{"compound": "ScYO3", "space_group": "P3m1, trigonal", "method": "SevenNet-l3i5 (machine-learned potential)", "lowest optical phonon at the zone centre (negative if imaginary) [cm⁻¹]": 143.5}
{"compound": "ZrSnSSe3", "space_group": "P3m1, trigonal", "method": "GW (G0W0@PBE)", "remark": "doubtful: the step to a band edge, which was taken from another method's bands, may not hold here", "theoretical band gap [eV]": 0.9}
{"compound": "InGa2AlO6", "space_group": "R3, rhombohedral", "system": "(0001) in-plane biaxial strain of +0.75%", "method": "PBE", "energy relative to the unstrained cell [meV/atom]": 1.387, "mean in-plane stress, positive in tension [GPa]": 3.102}
{"compound": "NbMoSe4", "space_group": "P-6m2, hexagonal", "method": "PBEsol", "density of states within about 0.2 eV of the Fermi level [states/eV per atom]": 0.470}
{"compound": "InTe", "space_group": "P63/mmc", "system": "+1.6% uniaxial strain along [11-20], other dimensions held", "method": "LDA", "lowest optical phonon at the zone centre (negative if imaginary) [cm⁻¹]": 18.03}
{"compound": "Sr2HfNbO6", "space_group": "P4/mmm, tetragonal", "method": "PBEsol", "energy of formation [eV per atom]": -3.2}
{"compound": "TaNbMo2", "space_group": "P2/m, monoclinic", "method": "PBEsol", "energy of formation [eV per atom]": -0.1}
{"compound": "3R-CaSi2", "space_group": "R-3m", "system": "+2.4% biaxial strain in the (0001) plane, other dimensions held", "method": "PBEsol", "mean distance to the nearest neighbour [Å]": 2.662, "shortest distance from Si to its first shell of neighbours [Å]": 2.448, "longest distance from Si to its first shell of neighbours [Å]": 2.448}
{"compound": "anti-CdCl2-type cesium oxide", "space_group": "R-3m, rhombohedral", "system": "at 0.5 GPa", "method": "PBEsol", "theoretical smallest direct gap [eV]": 1.664, "expt.": "Cs2O (R-3m) at ambient pressure: smallest direct gap = 2.2 eV (powder, 4.2 K, optical absorption)"}
{"compound": "RuNiSi", "space_group": "F-43m, cubic", "method": "r²SCAN", "lowest optical phonon at the zone centre (negative if imaginary) [cm⁻¹]": 221.4}
{"compound": "α-germanium nitride", "system": "(0001) in-plane biaxial strain of +0.5%", "method": "GLLB-SC", "theoretical smallest direct gap [eV]": 3.948}
{"compound": "Mg4MnO5", "space_group": "R-3m, rhombohedral", "system": "under uniaxial strain of -1.6% in the [0001] direction", "method": "PBE", "largest spin moment on one atom [μB]": 4.432, "energy relative to the unstrained cell [meV/atom]": 2.439, "uniaxial stress, positive in tension [GPa]": -4.655}
{"compound": "ZnSnO3 (zinc metastannate)", "space_group": "Ibam, orthorhombic", "method": "mBJ", "theoretical smallest direct gap [eV]": 3.265, "expt.": "ZnSnO3 (R-3): optical gap = 3.7 eV (at an unstated temperature, by optical absorption)"}
{"compound": "In4Ga3As7", "space_group": "R3m, rhombohedral", "method": "PBE", "energy of formation [eV per atom]": -0.3}
{"compound": "CuAlSe2 (copper aluminum diselenide)", "space_group": "R-3m, rhombohedral", "method": "LDA", "remark": "doubtful", "hole mass (harmonic mean over directions) [m_e]": 0.554}
{"compound": "TaNb3P4", "space_group": "C2/m, monoclinic", "method": "PET-OMat-S (machine-learned potential)", "volume [Å³ per atom]": 17}
{"compound": "stannite-type copper manganese tin sulfide", "system": "under uniaxial strain of +1.5% in the [100] direction", "method": "PBE", "density of states within about 0.2 eV of the Fermi level [states/eV per atom]": 0.120, "spin polarisation near the Fermi level [%]": 18.01, "largest spin moment on one atom [μB]": 3.961, "energy relative to the unstrained cell [meV/atom]": 0.617, "expt.": "unstrained Cu2MnSnS4 (I-42m): ordered moment = 4.28 μB (single crystal, for Mn, 2 K, single-crystal neutron diffraction)"}
{"compound": "YB6 (yttrium hexaboride)", "space_group": "Pm-3m, cubic", "method": "r²SCAN", "density of states within about 0.2 eV of the Fermi level [states/eV per atom]": 0.120}
{"compound": "Fe9Co5Ni2", "space_group": "P4/mmm, tetragonal", "method": "MEAM (force field)", "volume [Å³ per atom]": 12}
{"compound": "TiPbCSn", "space_group": "P3m1", "system": "at 4 GPa", "method": "PBEsol", "density of states within about 0.2 eV of the Fermi level [states/eV per atom]": 0.719}
{"compound": "zincblende cadmium sulfide", "system": "(111) in-plane biaxial strain of +3%", "method": "GW (G0W0@PBE)", "theoretical smallest direct gap [eV]": 1.537, "expt.": "unstrained CdS (sphalerite, F-43m): band gap = 2.42 eV (298 K)"}
{"compound": "LaRhSi3", "space_group": "I4mm, tetragonal", "method": "PBE", "density of states within about 0.2 eV of the Fermi level [states/eV per atom]": 0.356}
{"compound": "TiPtSiGe", "space_group": "Pmn21, orthorhombic", "system": "uniaxial strain ∥ [100]: +3%, transverse dimensions constant", "method": "PBE", "remark": "doubtful: the average over energy may be far from the value at the Fermi level itself, and can even change the other way", "density of states within about 0.2 eV of the Fermi level [states/eV per atom]": 0.417}
{"compound": "PdNiSi2", "space_group": "P21/m", "system": "-1.5% biaxial strain in the (001) plane", "method": "PBEsol", "lattice constant a [Å]": 7.779, "lattice constant b [Å]": 3.350, "lattice constant c [Å]": 8.020, "density [g/cm³]": 7.057, "mean distance to the nearest neighbour [Å]": 2.313, "shortest distance from Si to its first shell of neighbours [Å]": 2.271}